MoIr2Al (P4/mmm, #123) was studied in PET-OMAD-S (machine-learned potential), where its energy of formation equals -0.6 eV/atom.

Within MACE-MPA-0 (machine-learned potential), Ta2Co5NiAl4 (I4/mmm, #139) is found to have an energy of formation of -0.5 eV/atom.

Within PBEsol, Sc4Nb4Bi3As (Amm2, #38) is found to have an energy of formation of -0.5 eV/atom.

θ-Al2O3 (C2/m) was studied in MACE-MPA-0 (machine-learned potential), where its energy of formation equals -3.2 eV/atom. Experiment gives Al2O3 (α, R-3c) a formation enthalpy of -1675.7 kJ/mol.

Within r2SCAN, ordered Ta0.5Nb0.5Pd6Zn (I4/mmm, #139) is found to have an energy of formation of -0.5 eV/atom.

AuTe2Cl (Cm, #8) was studied in HSE06 (remark: doubtful: it includes the strain energy of another functional's geometry), where its energy of formation equals -0.3 eV/atom.

Within HSE06, a sheet of Mn2GeBr6 (C2/m, #12) (number of layers: 1) (remark: doubtful: it includes the strain energy of another functional's geometry) is found to have an energy of formation of -1.1 eV/atom.

B4AlSb3As2 (Imm2, #44) was studied in PET-MAD-S 1.6 (machine-learned potential), where its energy of formation equals 0.2 eV/atom.

Bi2SeO6 (Ccce, #68) was studied in SCAN+rVV10 (remark: doubtful: it includes the strain energy of another functional's geometry), where its energy of formation equals -1.1 eV/atom.

Ga4B2As3Sb3 (P3m1, #156) was studied in rVV10 (remark: doubtful: it includes the strain energy of another functional's geometry), where its energy of formation equals 0.2 eV/atom.

Within PBEsol, W2Ru4IrPt (Amm2, #38) is found to have an energy of formation of -0.2 eV/atom.

Within LDA, a sheet of VOF3 (Cmc21, #36) (number of layers: 1) (remark: doubtful: it includes the strain energy of another functional's geometry) is found to have an energy of formation of -2.8 eV/atom.

Within r2SCAN, La8N2P4BiSb (Amm2) (remark: doubtful: it includes the strain energy of another functional's geometry) is found to have an energy of formation of -1.6 eV/atom.

Within PET-OMat-S+D3(BJ) (machine-learned potential), orthorhombic Sb2Se3 is found to have an energy of formation of -0.3 eV/atom. In the lab, Sb2Se3 (Pnma) shows a formation enthalpy of -127.9 kJ/mol (powder, 298.15 K, direct-synthesis block calorimetry).

Al2In2SbTe3 (Imm2, #44) was studied in PET-MAD-S 1.6 (machine-learned potential), where its energy of formation equals -0.3 eV/atom.

Within r2SCAN+SOC, a sheet of W2SeTe3 (Pmc21) (1 layer) (remark: doubtful: it includes the strain energy of another functional's geometry) is found to have an energy of formation of -0.2 eV/atom.